Within GGA-PBEsol, W2MoInSe3 (space group P2_1/m) is found to have a mean atomic volume of 21.6 Å^3/atom.

ordered Hg0.5Cd0.5S0.75Te0.25 (space group P4mm) was studied in r²SCAN, where its mean atomic volume equals 23.9 Å^3/atom.

Within GGA-PBEsol, La8Sb3As2S3 (space group C2/m) (+0.5% uniaxial deformation along [001]) is found to have a mean atomic volume of 29.1 Å^3/atom.

Within r²SCAN+rVV10, MgCd3SSe3 (space group P3m1) (-4.5% biaxial strain in the (0001) plane) is found to have a mean atomic volume of 25.7 Å^3/atom.

As measured, CO2 (Pa-3) has a volume of 14.82 Å³/atom (150 K, diffraction). Within SCAN+rVV10, carbon dioxide (space group Pa-3) is found to have a mean atomic volume of 12.9 Å^3/atom.

When TiGe2 (Fddd) is measured, the volume is 15.97 Å³/atom (diffraction). titanium digermanide (space group I4/mmm) was studied in GGA-PBEsol, where its mean atomic volume equals 15.7 Å^3/atom.

In the lab, C6Cl2N4S2 (P21/c) at ambient pressure shows a volume of 15.53 Å³/atom (293 K, diffraction). Within HSE06+D3, C6Cl2N4S2 (space group P2_1/c) (at a pressure of 2 GPa) is found to have a mean atomic volume of 14.2 Å^3/atom.

Zn6NiIrBa2 (space group R-3m) (-2% uniaxial deformation along [1-100]) was studied in GGA-PBEsol, where its mean atomic volume equals 20.8 Å^3/atom.

Within BEEF-vdW, Ni3ScSi2 (space group P6/mmm) is found to have a mean atomic volume of 13.3 Å^3/atom.

Cr8N (space group P4_2/mnm) was studied in HISS, where its mean atomic volume equals 10.5 Å^3/atom.

BiAl2O5 (space group C2/c) was studied in r²SCAN, where its mean atomic volume equals 11.0 Å^3/atom.

TiNiAgAl (space group F-43m) was studied in HSE06, where its mean atomic volume equals 14.4 Å^3/atom.

Within GGA-PBEsol, Ca6Cd2N (space group Fm-3m) is found to have a mean atomic volume of 27.6 Å^3/atom.

Within PET-OMAD-S (machine-learned potential), In5Te6 (space group C2/m) is found to have a mean atomic volume of 30.0 Å^3/atom.

Within r²SCAN, PbSnFe (space group Ima2) (spin-polarized, FM) is found to have a mean atomic volume of 21.5 Å^3/atom.

Sc3N (space group R-3c) was studied in GGA-PBEsol, where its mean atomic volume equals 17.5 Å^3/atom.

VAgS2 (space group P6_3/mmc) was studied in GGA-PBEsol, where its mean atomic volume equals 16.4 Å^3/atom.

Experiment gives S2As2O9 (P21/c) at ambient pressure a volume of 14.13 Å³/atom (diffraction). S2As2O9 (space group P2_1/c) (at a pressure of 1.5 GPa) was studied in rVV10, where its mean atomic volume equals 13.1 Å^3/atom.

In the lab, C5H4Br2OS2 (C2/c) at ambient pressure shows a volume of 15.00 Å³/atom (100 K, diffraction). Within r²SCAN+D3(BJ), C5H4Br2OS2 (space group C2/c) (at a pressure of 1 GPa) is found to have a mean atomic volume of 13.9 Å^3/atom.

LaScAl2O6 (space group P4/mmm) (at 9 GPa) was studied in CHGNet 0.3.0 (machine-learned potential), where its mean atomic volume equals 9.9 Å^3/atom.

BiCu2LaO2Te2 (space group Cmm2) (chemically ordered, Cmm2) was studied in GGA-PBEsol (remark: doubtful: it relaxed to a cell whose proportions differ from the given one's by over 8%), where its mean atomic volume equals 19.3 Å^3/atom.

Al3Cu2PtSc3 (space group P-62m) was studied in AM05, where its mean atomic volume equals 16.7 Å^3/atom.

Zr2TiSi2 (space group P4/mbm) was studied in r²SCAN, where its mean atomic volume equals 17.7 Å^3/atom.

Within MACE-MPA-0 (machine-learned potential), GaZnCo2Pt2Hf2 (space group P-4m2) (at a pressure of 6 GPa) is found to have a mean atomic volume of 14.7 Å^3/atom.